At the HSE06 hybrid DFT level, trigonal lithium metaniobate shows a computed smallest direct band-gap energy E_g,dir of 5.10 eV and a computed electronic band gap E_g with SOC included of 4.98 eV. In experiments on LiNbO3 (R3c), the smallest direct gap is 4.3 eV (single crystal, 298 K, direct transition) and the optical gap is 3.91 eV (UV absorption edge at an absorption coefficient of 20 cm-1).

At the r2SCAN+rVV10 level, Nb2Te3 (C2/m) shows a ρ of 7.62 g/cc, a formation energy with respect to competing phases of 19 meV/atom, a cohesive energy (E_coh) of 4.75 eV atom⁻¹ and an electronic density of states at the Fermi level N(E_F) of 0.41 per eV per atom.

According to G₀W₀@r2SCAN, zinc aluminum selenide (I-4) (start: r²SCAN) has a lowest direct r2SCAN+G0W0 bandgap of 3.97 eV and a difference between the direct and fundamental band gaps (G0W0 from r2SCAN) of 0.00 eV. When it is measured, the band gap is 3.5 eV (single crystal, 298 K).

At the r2SCAN+U+rVV10 level, Cu11V6O26 (P-1) shows a ρ of 4.89 g/cc and a formation energy with respect to competing phases of 8 meV/atom. In the lab, it shows a density of 4.776 g/cm³ (fingerite, from X-ray cell).